Calculated properties

| compound | space group | system | measured | functional | remark | result |
|---|---|---|---|---|---|---|
| CrHf15O32 | P1 | - | - | DFT-r2SCAN | - | bulk modulus 181 GPa |
| CoInLa4 | F-43m | - | - | DFT (LDA) | - | bulk modulus 55 GPa |
| Ag2BeSnTe4 | I-42m | - | - | HSE06+D3 | - | calculated band gap 0.4 eV |
| SmPt2Zn3 | P6/mmm | - | - | DFT-r2SCAN | 4f moments left out | net moment 0.0 μB per atom |
| AlCu2Sc | Fm-3m | - | - | RPA on RPBE's orbitals, for r2SCAN's lowest face | - | surface energy by the RPA 1.72 J/m² |
| In7O32ScV8 | C2/m | NM calculation | - | DFT-HSE06 | - | calculated band gap 4.9 eV |
| distrontium cuprate | Immm | - | volume 14.54 Å³/atom (diffraction) | r2SCAN+rVV10 | - | volume 14 Å³ per atom |
| iron uranate | Pca21 | - | - | r2SCAN+U | - | largest atomic moment 3.41 μB; magnetisation 0.00 T; lead of parallel spins over the best other order -2 meV per magnetic atom |
| Cd2Mg2Se3Te | C2 | boron interstitial (B(i)) | - | r2SCAN+rVV10 | - | binding energy of one added B atom -3.95 eV; volume that one added B atom takes up 19.3 Å³; change of the cell's net moment with one B atom added 1 μB |
| BiCuPtS2 | Cmc21 | - | - | DFT-r2SCAN | - | bulk modulus 97 GPa |
| AlMnNi6 | P4/mmm | - | - | DFT-r2SCAN | - | shear modulus 98 GPa; Young's modulus 250 GPa |
| fergusonite lutetium niobate | C2/c | - | - | DFT-r2SCAN | - | energy of formation -3.4 eV per atom |
| Sr2Cu2In | R-3m | - | - | r2SCAN+rVV10 | the magnetic order is undecided | net moment 0.1 μB per atom |
| C3S8 | P-1 | - | - | r2SCAN+rVV10 | no self-trapped carrier was found | hole self-trapping energy 0.00 eV |
| 3R-niobium disulfide | - | NM calculation | NbS2 (rhombohedral, R3m): density 4.4 g/cm³ (298 K) | r2SCAN+D4 | - | density 4.38 g/cm³; states at Fermi level 0.935 per eV per atom |
| Fe13Ge2 | C2/m | (201) surface | - | DFT-r2SCAN | - | work function 4.1 eV |
| chalcopyrite cadmium germanium arsenide | - | - | - | the study of doping limits (r2SCAN+rVV10, against HSE06's band edges) | - | p-type doping limit above the valence-band top -0.31 eV; n-type doping limit below the conduction-band bottom -0.50 eV |
| Co16Ru47Ge | Cm | - | - | DFT-r2SCAN | - | energy of formation 0.1 eV per atom |
| tetragonal yttrium oxyfluoride | - | - | YOF (R-3m): band gap 7.2 eV (powder) | G0W0@r2SCAN | - | calculated band gap by G0W0 7.37 eV |
| Ba6AgP2 | P-31m | - | - | DFT-r2SCAN | - | energy of formation -0.7 eV per atom |
| SrSnO2 | Pmmn | - | - | derived from HSE06, and from the study of self-trapping (r2SCAN+rVV10, with the carrier's self-interaction removed), with any spin-orbit correction | - | calculated band gap, with any spin-orbit shift, less the depth of the self-trapped hole's level 1.34 eV |
| Ba5BiIr4O18 | P1 | - | - | DFT-PBEsol | - | net moment 0.0 μB per atom |
| K2Te2Zn | Ibam | - | - | DFT-HSE06 | - | net moment 0.0 μB per atom |
| zinc cyanamide | I-42d | - | band gap 4.32 eV (indirect gap) | DD-RSH-CAM with spin-orbit coupling | - | calculated band gap 6.3 eV |
| I6In3La | P21/c | neutral iodine vacancy (V(I)) | - | r2SCAN+rVV10 | - | change of the net moment by a vacancy 1 μB |
| Cu2ZnSiTeS3 | Cm | - | - | DFT-HSE06 | - | calculated band gap 1.9 eV |
| C49 titanium disilicide | - | carbon interstitial (C(i)) | - | DFT-r2SCAN | - | binding energy of one added C atom -2.52 eV; volume that one added C atom takes up 9.8 Å³; change of the cell's net moment with one C atom added 0.00 μB |
| ScMn2B2 | I4/mmm | - | - | the RPA on the rivals' mixture (on r2SCAN's orbitals) | - | energy above the rivals' mixture by the RPA 75 meV per atom |
| Bi5NaO18Ta4 | Cm | - | - | r2SCAN+rVV10 | - | mean electron mass 0.85 electron masses |
| Zr2ZnGa3 | Cm | (31-1) surface | - | DFT-r2SCAN | - | adsorption energy of whole NH3 in r2SCAN -1.20 eV |
| RbBiGeS4 | P21/c | - | - | DFT-r2SCAN | - | energy of formation -0.8 eV per atom |
| CdCsF6In | Pnma | NM calculation | - | DFT-r2SCAN | - | density 4.85 g/cm³; cohesive energy 3.84 eV/atom |